Computed values

ZrI2 in P63/mmc | r2SCAN+D4 | bulk modulus B$_{0}$ 26 GPa
Mo$_{4}$Tl$_{2}$O$_{13}$ in R3 | r2SCAN+U | bulk modulus B$_{0}$ 38 GPa
LiPd2Be15 in P-6m2 | r2SCAN | bulk modulus B$_{0}$ 126 GPa
Cd$_{3}$Li$_{2}$SiTe$_{6}$ in P1 | r2SCAN | bulk modulus B$_{0}$ 27 GPa
BiKO$_{3}$ in R$\bar{3}$c | r2SCAN | bulk modulus B$_{0}$ 106 GPa
CaY2S3 in P63/mmc | r2SCAN | bulk modulus B$_{0}$ 83 GPa
BaPbTi2O6 in I4mm | r2SCAN | bulk modulus B$_{0}$ 89 GPa
InMgLa$_{6}$ in P4/mmm | r2SCAN | bulk modulus B$_{0}$ 30 GPa
Al$_{3}$GaAs$_{4}$ in P$\bar{4}$3m | r2SCAN+rVV10 | bulk modulus B$_{0}$ 77 GPa
V$_{2}$TiO$_{6}$ in Cm | r2SCAN+U | bulk modulus B$_{0}$ 151 GPa
Y$_{2}$Ge$_{2}$O$_{7}$ in C2/m | r2SCAN+rVV10 | bulk modulus B$_{0}$ 132 GPa
Cs$_{4}$OF$_{2}$ in Cmmm | r2SCAN+rVV10 | bulk modulus B$_{0}$ 19 GPa
Tl2Pd5Se6 in P42/mnm | r2SCAN | bulk modulus B$_{0}$ 46 GPa
Zr$_{3}$CrSc$_{3}$MgN$_{8}$ in R$\bar{3}$m | r2SCAN | bulk modulus B$_{0}$ 229 GPa
AgAuAs2Te2 in C2 | r2SCAN+rVV10 | bulk modulus B$_{0}$ 31 GPa
AlC2P in P-4m2 | r2SCAN | bulk modulus B$_{0}$ 210 GPa
Cu$_{3}$Pt$_{2}$ in I4/mmm | r2SCAN | bulk modulus B$_{0}$ 202 GPa
Pt$_{2}$KS$_{3}$ in R$\bar{3}$m | r2SCAN+rVV10 | bulk modulus B$_{0}$ 41 GPa
La3SbO3 in C2/c | r2SCAN | bulk modulus B$_{0}$ 57 GPa
HfBa$_{2}$S$_{4}$ in I4/mmm | r2SCAN+rVV10 | bulk modulus B$_{0}$ 64 GPa
Zr$_{5}$N$_{4}$ in I4/m | r2SCAN | bulk modulus B$_{0}$ 220 GPa
KCoO2 in Pbca | r2SCAN+U+rVV10 | bulk modulus B$_{0}$ 61 GPa
Sn$_{2}$TeI$_{2}$ in R$\bar{3}$m | r2SCAN+rVV10 | bulk modulus B$_{0}$ 22 GPa
NaN$_{3}$ in I4/mcm | r2SCAN | bulk modulus B$_{0}$ 35 GPa; vs experimental value: NaN3 (C2/m): bulk modulus = 17.56 GPa (equation of state)